First-principles data

When MgCd2Sc6Al3 [C2/m] is calculated with r²SCAN, the atomic volume is 21 Å^3/atom. We ran r2SCAN+rVV10 on RhSBr [P3m1] and found that its atomic volume is 21 Å^3/atom. When Zr2W3Cr [R-3m] is calculated with r²SCAN, the atomic volume is 18 Å^3/atom. We ran PET-OMat-S+D3(BJ) (machine-learned potential) on C28H12F4N4O2S2 [P-1] (at 3 GPa) and found that its atomic volume is 10 Å^3/atom. Experiment gives C28H12F4N4O2S2 (P-1) at ambient pressure a volume of 11.58 Å³/atom (298 K, diffraction).